With PBEsol+D3(BJ), we obtain for In2Ga2Se3Te in No. 6 (remark: doubtful: the gap is so narrow that the bands may be inverted) a direction-averaged hole mass mh (harmonic mean) of 0.090 m_e.
With PBEsol+D3(BJ), we obtain for ordered InSe0.5S0.5 in No. 160 (remark: doubtful: it includes the strain energy of another functional's geometry) an E_form of -0.50 eV/atom.
With PBEsol, we obtain for ordered Sn0.5Ge0.5O2(001) in No. 14 (9.8-Å-thick slab) an electron affinity (EA) of 6.69 eV.
In the lab, Li2Si2O5 (Ccc2) shows a formation enthalpy of -602.5 kcal/mol (298 K, crystalline, from the elements). Calculations on Li2Si2O5 in No. 37 with SevenNet-0+D3(BJ) (machine-learned potential) yield an E_form of -2.71 eV/atom.
Calculations on Li3Ag3Sn2 intermetallic in No. 25 with PBE yield an average volume per atom of 18.4 Å^3/atom.
Calculations on a neutral C-on-N antisite in Zr3CN2 in P-3m1 (24-atom cell, from the pure elements) with SevenNet-0 (machine-learned potential) yield a defect formation enthalpy ΔHf of 1.50 eV.
With PBEsol, we obtain for a gallium-on-tin substitution (Ga_{Sn}) in Ag2CuSn intermetallic in No. 31 (substitution level 1/8) a unit-cell parameter a of 4.589 angstrom, a b-axis lattice constant of 4.971 angstrom, a lattice parameter c of 5.808 angstrom, an average bond length at the dopant site (12 nearest neighbors) of 2.804 angstrom and a ΔV_atom/V_atom of -1.311 %.
In the lab, bulk GaP (F-43m) shows a smallest direct gap of 2.88 eV (0 K, optical absorption). With PBEsol, we obtain for 3C-GaP(110) (11.7-Å-thick slab) a calculated minimum direct band gap of 1.753 eV.
Calculations on a neutral Sn vacancy in SnSi4C5 in R3m (40-atom cell) with PBEsol (remark: doubtful: the moment doesn't fit the electron count, so bands are partly filled on this k-mesh) yield a cell spin magnetic moment of 1.125 Bohr magnetons and a maximum atom-resolved spin moment of 0.219 Bohr magnetons.
With LDA, we obtain for TiTaGe2Si2 in No. 22 a unit-cell parameter a of 4.827 angstrom, a b-axis lattice constant of 8.334 angstrom, a lattice parameter c of 8.670 angstrom, a theoretical density of 8.195 g/cm3, an average nearest-neighbor distance of 2.564 angstrom and a closest atom–atom distance of 2.552 angstrom.
With PBEsol, we obtain for ordered Al0.5Ga0.5H3 in No. 74 an electron effective mass of 0.37 m_e.
Calculations on TaWS3Te in No. 156 with optB88-vdW (remark: doubtful: it includes the strain energy of another functional's geometry) yield an E_form of -0.88 eV/atom.
Calculations on a 2D sheet of BiSbSe3 in No. 160 (layer count 1) with PBE yield a valence band maximum below the vacuum level of 5.66 eV.
Calculations on Mn8Ru4SiGe3 in No. 215 with vdW-DF (remark: doubtful: it includes the strain energy of another functional's geometry) yield an E_form of -0.08 eV/atom.
With PBEsol, we obtain for In3As2Sb(11-20) in No. 156 (8.8-Å-thick slab) a calculated band gap Eg of 0.76 eV.
Calculations on the (010) surface plane of tungsten zirconium silicide (WZrSi2) in No. 26 (10.0-Å-thick slab) with r2SCAN yield a surface energy γ of 1.89 J/m^2.
With MACE-MPA-0 (machine-learned potential), we obtain for the (100) surface plane of cesium manganese phosphide (CsMnP) in No. 129 (5.7-Å-thick slab) a surface energy γ of 0.41 J/m^2.
Calculations on the (10-10) surface of hcp Ru in P63/mmc (11.6 Å film) with LDA yield an average nearest-neighbor distance of 2.594 angstrom, a separation of the film's two opposite outermost atomic planes of 9.827 angstrom and a closest atom–atom distance of 2.579 angstrom.
Calculations on the (001) surface of Hf3Co2Ge3 in Cmcm (13.2 Å film) with SevenNet-l3i5 (machine-learned potential) yield a surface energy γ of 1.36 J/m^2.
Calculations on trigonal Ti2C(11-20) in No. 166 (4.6-Å-thick slab) with PBE yield an average nearest-neighbor distance of 2.039 angstrom, a separation of the film's two opposite outermost atomic planes of 3.016 angstrom and a closest atom–atom distance of 2.017 angstrom.
Calculations on a strontium-on-potassium substitution (Sr_{K}) in potassium silver oxide (KAgO2) in No. 63 (Sr doping level: 12.5%) with RPBE (remark: doubtful: the moment doesn't fit the electron count, so bands are partly filled on this k-mesh) yield a cell spin magnetic moment of 0.687 Bohr magnetons and a maximum atom-resolved spin moment of 0.127 Bohr magnetons.
In experiments on In2Si2O7 (C2/m), the volume is 11.89 Å³/atom (300 K, diffraction). Calculations on In2Si2O7 in C2/m with SevenNet-l3i5+D3(BJ) (machine-learned potential) yield an average volume per atom of 12.2 Å^3/atom.
Calculations on Al substituting for Si (site 4 of 9) in GeSi9 in R3m (1 in 36) with r2SCAN yield a substitution energy E_sub of 0.95 eV.
With PBEsol, we obtain for neutral germanium on the silicon site (Ge_{Si}) in ordered Ge1.5Si1.5N4 in No. 174 (28-atom host supercell, chemical potentials taken from the elemental phases) a defect formation enthalpy ΔHf of 2.52 eV.